At the r²SCAN+D3(BJ)-ATM level, an atomically thin sheet of monoclinic BiSb₅Te₉ (Cm, #8) (2-layer slab) shows a computed Eg^dir of 0.672 eV.
At the DFT-PBE level, the (110) surface of zinc-blende GaP (F-43m) (11.7 Å film) shows an IP of 5.32 eV. In the lab, it shows an ionisation energy of 6.01 eV ((110) face).
According to rSCAN, a (110)-oriented surface of tetragonal ScInN₂ (P4/mmm, #123) (4.6 Å thick film) (remark: doubtful: it includes the strain energy of another functional's geometry) has a surface energy σ of 1.04 J/m^2.
At the DFT-PBE level, a (112̄0)-oriented surface of hexagonal BaPtSb (P6̄m2, #187) (4.6 Å thick film) shows a surface energy σ of 0.55 J/m^2.